{"formula": "Hf2Mn3Fe", "case": "(10-10) film, about 12 Å thick (on the ordered crystal's own axes), with Co for the outermost Mn", "xc": "r²SCAN", "remark": "doubtful", "net magnetic moment μ [Bohr magnetons per atom]": 0.57}
{"formula": "Fe1 Sb1 V1", "sg": "P6_3/mmc, No. 194", "case": "(11-20) slab, 8.7 Å thick film", "xc": "MACE-MPA-0 (machine-learned potential)", "surface energy γ [J/m^2]": 0.60}
{"formula": "La5 Si1 Te4", "sg": "I4/m, No. 87", "case": "(100) slab, 10.0 Å thick film", "xc": "PBEsol", "remark": "doubtful", "DOS near E_F (about ±0.2 eV) [states/eV per atom]": 0.530}
{"formula": "Ni1 Pt6 Zn2", "sg": "Fmmm, No. 69", "case": "neutral missing Pt atom (VPt) (next to 1 Ni, 8 Pt and 3 Zn), 27-site supercell", "xc": "HSE06", "DOS near E_F (about ±0.4 eV) [states/eV per atom]": 0.523}
{"formula": "AgBiOSe", "sg": "P4/nmm", "case": "(101) surface, 7.3 Å film", "xc": "HSEsol+SOC", "computed energy band gap [eV]": 0.82, "experiment": "bulk AgBiOSe (P4/nmm): band gap 0.95 eV (powder, diffuse reflectance)"}
{"formula": "Ir3 Mg1 Nb2", "sg": "P4/mmm, No. 123", "case": "(110) slab, 4.1 Å thick film", "xc": "HSE06", "remark": "doubtful", "DOS near E_F (about ±0.2 eV) [states/eV per atom]": 0.528}
{"formula": "Au2 In1 Sb1", "sg": "R-3m, No. 166", "xc": "PET-MAD-S 1.6 (machine-learned potential)", "C44 [GPa]": 25.86, "ν_H": 0.430, "longitudinal wave velocity of the polycrystalline aggregate [km/s]": 2.896, "transverse sound velocity v_t of the polycrystalline aggregate [km/s]": 1.016, "Θ_D (elastic) [K]": 121.2}
{"formula": "H2MnPCO6", "sg": "C2/m", "case": "Ni substituting for Mn, 1 in 4", "xc": "HSE06", "computed largest E_g near the Fermi energy [eV]": 4.283, "computed HOMO-LUMO gap [eV]": 4.283, "net spin magnetic moment per cell [μB]": 17, "largest local magnetic moment (spin contribution) [μB]": 4.532}
{"formula": "Ca1 Cu2 Si1", "sg": "P6_3/mmc, No. 194", "case": "substitutional Zn on the Cu site (ZnCu), site fraction 1/16", "xc": "r²SCAN+D3(BJ)", "energy of substitution [eV]": 0.17}
{"formula": "Mn1 Mo1 P2", "sg": "P6_3/mmc, No. 194", "xc": "r²SCAN", "remark": "doubtful; without LO-TO splitting", "highest Γ-point phonon frequency [cm^-1]": 382}
{"formula": "Sb2 Sc1 Y1", "sg": "R-3m, No. 166", "xc": "AM05", "DOS near E_F (about ±0.4 eV) [states/eV per atom]": 0.194}
{"formula": "In2 Ir5 Sn5", "sg": "I4mm, No. 107", "case": "neutral In on the Ir site (InIr) (9-fold site), 36-site supercell", "xc": "MS-B86bl", "DOS near E_F (about ±0.4 eV) [states/eV per atom]": 0.374}
{"formula": "As2 Cd1", "sg": "I4_122, No. 98", "case": "substitutional Ru on the Cd site (RuCd), site fraction 1/8", "xc": "TASK", "net spin magnetic moment per cell [μB]": 2, "largest local magnetic moment (spin contribution) [μB]": 1.499}
{"formula": "SrRhGe3", "sg": "I4mm", "xc": "r²SCAN", "computed energy band gap [eV]": 0.00}
{"formula": "Ba2CoReO6", "sg": "Fm-3m", "case": "neutral O vacancy, 40-atom cell", "xc": "PBEsol", "remark": "not the ground state; doubtful", "net spin magnetic moment per cell [μB]": 6, "largest local magnetic moment (spin contribution) [μB]": 2.246}
{"formula": "NiBiTe", "sg": "Pmn21", "case": "Al substituting for Ni, 1 in 8", "xc": "r²SCAN", "energy of substitution [eV]": 0.24}
{"formula": "WIrCo2", "case": "(010) film, about 9 Å thick ({10-10} on the underlying hexagonal axes), with Rh for the outermost Ir", "xc": "HSE06", "remark": "doubtful", "work function Φ [eV]": 4.86}
{"formula": "Be1 Si1 Te4 Tl2", "case": "thin film exposing the (100) face, around 8 Å in thickness, indices relative to the ordered structure's axes, outermost Te exchanged for Se", "xc": "HISS", "conduction band minimum below the vacuum level [eV]": 5.02}
{"formula": "K2 Rb1 Sb3 Sn1", "sg": "Cm, No. 8", "xc": "HISS+SOC", "computed direct band gap [eV]": 0.248}
{"formula": "Al3 Co1 Rh2", "sg": "P4/mmm, No. 123", "case": "(110) slab, 8.3 Å thick film", "xc": "PBEsol", "avg. NN distance r_NN [Å]": 2.475, "z_max − z_min of the slab's atomic positions [Å]": 6.417, "minimum atomic pair distance r_min [Å]": 2.372}
{"formula": "Co1 Nb1 Si1", "sg": "P4/nmm, No. 129", "xc": "PBEsol", "DOS near E_F (about ±0.2 eV) [states/eV per atom]": 0.461}
{"formula": "Al1 Cu1 Ni2", "sg": "I-4m2, No. 119", "case": "(100) slab, 5.3 Å thick film", "xc": "EAM (force field)", "surface energy γ [J/m^2]": 1.51}
{"formula": "Pb7 S1 Se4 Te2", "sg": "C2/m, No. 12", "case": "neutral missing Se atom (VSe) (site 1 of 2), 42-site supercell", "xc": "r²SCAN", "average outward displacement of the defect's nearest neighbors [Å]": -0.142, "maximum host-atom displacement [Å]": 0.404}
{"formula": "Cu4 Ge1 Mg2 S6 Se2 Si1", "sg": "Cm, No. 8", "xc": "HSE06", "average volume per atom [Å^3/atom]": 19.9}